Compound  Space group  Case  Method  Volume per atom [A^3/atom]  experiment
B2NAs  P-4m2, No. 115  uniaxial [001] strain of +0.8%  GFN1-xTB (tight binding)  9.6  -
Co  Pm-3n, No. 223  -  HSE12  12.0  Co (Fm-3m): volume = 11.13 Å³/atom (diffraction)
ScLaRu2Sn2  P4mm  -  r2SCAN+SOC  23.4  -
CaCN2  R-3m, No. 166  -  WC  14.3  volume = 14.54 Å³/atom (diffraction)